Task: estimate the PET-OMat-S (machine-learned potential) result for orthorhombic Nb2Si2CGe3 in #38.
Answer: minimum optical phonon frequency ω_min at the Γ point (imaginary modes negative) -88.17 cm-1

Q: What does bond-order (force field) give for CdZnTe2 in P3m1 (+1.5% biaxial strain in the (0001) plane)?
A: The minimum optical phonon frequency ω_min at the Γ point (imaginary modes negative) is 62.63 cm-1.

Task: estimate the MACE-MPA-0 (machine-learned potential) result for Y2InGaO6 in P-6m2.
Answer: minimum optical phonon frequency ω_min at the Γ point (imaginary modes negative) 42.40 cm-1

Task: estimate the MACE-MPA-0 (machine-learned potential) result for PbTiO3 in Amm2.
Answer: minimum optical phonon frequency ω_min at the Γ point (imaginary modes negative) 60.27 cm-1

Task: estimate the PET-OMat-S (machine-learned potential) result for tetragonal CdHgSe2 in #115 (-4.5% biaxial strain parallel to (001)).
Answer: minimum optical phonon frequency ω_min at the Γ point (imaginary modes negative) 23.25 cm-1

Q: What does optB88-vdW give for wurtzite MgTe in P63mc (+1.5% biaxial strain in the (0001) plane, other dimensions held)?
A: The minimum optical phonon frequency ω_min at the Γ point (imaginary modes negative) is 43.68 cm-1.

Task: estimate the PBEsol result for CuPt-type InGaP2 (+1.5% biaxial strain parallel to (0001)).
Answer: minimum optical phonon frequency ω_min at the Γ point (imaginary modes negative) 62.85 cm-1

Q: What does GFN1-xTB (tight binding) give for graphite (carbon) in #194 (+2% biaxial strain parallel to (0001)) (remark: doubtful: differences from other cells or methods may come from unequal k-meshes, smearings or other settings)?
A: The minimum optical phonon frequency ω_min at the Γ point (imaginary modes negative) is -28.08 cm-1.

Q: What does PBEsol give for rhombohedral barium titanate (+1.5% biaxial strain parallel to (0001))?
A: The minimum optical phonon frequency ω_min at the Γ point (imaginary modes negative) is 154.3 cm-1, the average high-frequency dielectric constant is 5.802, the long-wavelength index of refraction (isotropic average) is 2.409 and the double refraction (ne − no) is -0.136.
In the lab, unstrained BaTiO3 (P4mm) shows a refractive index of 2.4 (average) and a size of the birefringence of 0.064 (single crystal, at 600 nm). In the lab, unstrained BaTiO3 (tetragonal perovskite, P4mm) shows an electronic permittivity of 5.3 (single crystal, ellipsometry).

Task: estimate the PBE result for hcp Ag in P63/mmc.
Answer: minimum optical phonon frequency ω_min at the Γ point (imaginary modes negative) 65.04 cm-1

Q: What does optB88-vdW give for matlockite-type BaFI in P4/nmm?
A: The minimum optical phonon frequency ω_min at the Γ point (imaginary modes negative) is 68.00 cm-1.

Task: estimate the PBE+D3(BJ) result for 2H-WSe2 in P63/mmc (-1.2% biaxial strain in the (0001) plane).
Answer: minimum optical phonon frequency ω_min at the Γ point (imaginary modes negative) 27.81 cm-1 and average high-frequency dielectric constant 13.08

Q: What does PET-OMat-S (machine-learned potential) give for Sc3LuN in Pm-3m?
A: The minimum optical phonon frequency ω_min at the Γ point (imaginary modes negative) is 138.8 cm-1.

Q: What does PBEsol give for PdTe2 in P-3m1 (at 2 GPa)?
A: The minimum optical phonon frequency ω_min at the Γ point (imaginary modes negative) is 83.01 cm-1.

Q: What does PBEsol give for orthorhombic indium monosulfide (1 GPa)?
A: The minimum optical phonon frequency ω_min at the Γ point (imaginary modes negative) is 40.35 cm-1, the average high-frequency dielectric constant is 11.20 and the long-wavelength index of refraction (isotropic average) is 3.346.

Q: What does PBE give for orthorhombic In3Sn in #65 (+0.75% biaxial strain parallel to (010))?
A: The minimum optical phonon frequency ω_min at the Γ point (imaginary modes negative) is 12.63 cm-1.